HSEsol gives Y3ScO6 in P-3m1, #164 a calculated energy gap of 4.71 eV. PBEsol gives AlGa2N3 in P3m1, #156 a compression modulus of 193 GPa. PBE gives MgZnSe2 in P3m1 a calculated energy gap of 1.60 eV. PBEsol gives CrNbO4 in Cmmm an enthalpy of formation of -2.43 eV per atom. PBE+D3(BJ) gives Mg2Pb in Fm-3m (at 6 GPa) a V/N of 23.2 Å^3/atom. In experiments on Mg2Pb (Fm-3m) at ambient pressure, the volume is 26.38 Å³/atom (293 K, diffraction). r2SCAN predicts that MoTiN2 in P6_3/mmc, #194 has a compression modulus of 324 GPa. PBE gives NiPdIn2 in C2/m (remark: doubtful: it includes the strain energy of another functional's geometry) an enthalpy of formation of -0.28 eV per atom. LDA gives Ge5S3Te2 in I4/mmm a V/N of 21.5 Å^3/atom. LDA predicts that Au4C3 in R-3m, #166 (at 7.5 gigapascals) has a near-Fermi-level density of states (DOS, window half-width ≈ 0.2 eV) of 0.428 states/eV per atom. PBE predicts that Cd4STe3 in P-4m2, #115 has a lattice parameter a of 4.569 angstrom, a lattice constant c of 12.82 angstrom, a ρ_calc of 5.363 g/cm3 and a mean NN distance of 2.768 angstrom. PET-MAD-S 1.6 (machine-learned potential) gives Cu3Ba2YO7 in Pmmm, #47 ((001)-plane biaxial strain: -0.5%) a V/N of 13.2 Å^3/atom. Experiment gives unstrained Cu3Ba2YO7 (Pmmm) a volume of 13.33 Å³/atom (diffraction). PBEsol gives Zn2MgO3 in R3, #146 a wavenumber of the lowest-lying optical phonon at the Brillouin zone centre (negative if imaginary) of 104.9 cm-1, a relative permittivity εr (electronic contribution, averaged over directions) of 4.140 and a polarization-averaged long-wavelength refractive index of 2.035. PBE gives MoVN2 in P3m1, #156 a V/N of 9.4 Å^3/atom. SevenNet-l3i5 (machine-learned potential) predicts that CdGeAs2 in Amm2, #38 has a compression modulus of 46 GPa. In experiments on CdGeAs2 (I-42d), the bulk modulus is 70 GPa. HSE06@PBE predicts that AsAlO3 in R3m has a calculated energy gap of 5.47 eV. PBE gives LuInO3 in Pnma a V/N of 12.8 Å^3/atom. GLLB-SC predicts that CdZn3O4 in Pm has a calculated energy gap of 1.71 eV. As measured, CdZn3O4 (alloy, P63mc) has a band gap of 2.46 eV (film, near-band-edge luminescence). PBE gives WTiO4 in Cmmm a lattice parameter a of 6.682 angstrom, a lattice constant b of 6.920 angstrom, a lattice constant c of 2.872 angstrom, a ρ_calc of 7.395 g/cm3 and a mean NN distance of 1.990 angstrom. PET-OMat-S (machine-learned potential) predicts that GaSc4Y3N8 in Pm, #6 has a V/N of 12.7 Å^3/atom. CHGNet 0.3.0 (machine-learned potential) predicts that B4 ZnO has a wavenumber of the lowest-lying optical phonon at the Brillouin zone centre (negative if imaginary) of 90.70 cm-1. PBEsol predicts that Al12AgNiRh2 in I4/mmm, #139 (at 2 gigapascals) has a V/N of 14.7 Å^3/atom. r2SCAN gives rutile (TiO2) ((001)-plane biaxial strain: -0.75%) a harmonic mean of the directional hole effective masses of 2.203 m₀, an energy difference ΔE with respect to the unstrained lattice of 1.424 meV/atom and an avg. in-plane stress (+ = tension) of -2.961 GPa. In experiments on unstrained TiO2 (anatase, I41/amd), the hole mass is 0.8 m_e (298 K). PBE+D3(BJ) predicts that ScBP2 in P3m1 has a ρ_calc of 3.490 g/cm3, a mean NN distance of 2.245 angstrom, a lattice parameter a of 3.286 angstrom, a lattice constant c of 17.97 angstrom and an average distance from the Sc site to its first coordination shell of 2.575 angstrom. r2SCAN predicts that NbAlSr2O6 in P4/mmm, #123 has a lattice parameter a of 3.932 angstrom, a lattice constant c of 7.792 angstrom, a ρ_calc of 5.392 g/cm3, a mean NN distance of 2.084 angstrom, a shortest O–neighbor distance in the first coordination shell of 1.941 angstrom and a distance from oxygen to the furthest atom in its first coordination sphere of 1.966 angstrom. AM05 gives NiAs-type MoN in P63/mmc a V/N of 9.7 Å^3/atom. When MoN (P63mc) is measured, the volume is 10.01 Å³/atom (diffraction). LDA predicts that T2-Al2MgC2 ((11-20)-plane biaxial strain: -2.4%) (remark: doubtful: the k-points may have missed a band edge, or a crossing of bands) has a conduction-band effective mass of 0.39 m₀. HSEsol gives a 2D slab of HfWTe4 a WF of 5.41 eV. GW (G0W0 from PBE) gives tetragonal LaOCl a calculated energy gap of 6.44 eV. PBE0@PBE gives SnSi5C6 in Pm (+1.5% biaxial strain in the (001) plane, other dimensions held) a calculated energy gap of 2.52 eV. PBEsol predicts that AlIn3Sb4 in R3m, #160 has a ρ_calc of 5.357 g/cm3, a mean NN distance of 2.761 angstrom, a lattice parameter a of 4.551 angstrom, a lattice constant c of 44.52 angstrom and an average Sb-site bond length (4 nearest neighbors) of 2.786 angstrom. PW91 predicts that a 2D slab of InTe has a wavenumber of the lowest-lying optical phonon at the Brillouin zone centre (negative if imaginary) of 29.63 cm-1. r2SCAN gives Nb3TaC4 in Pmm2, #25 a near-Fermi-level density of states (DOS, window half-width ≈ 0.4 eV) of 0.217 states/eV per atom.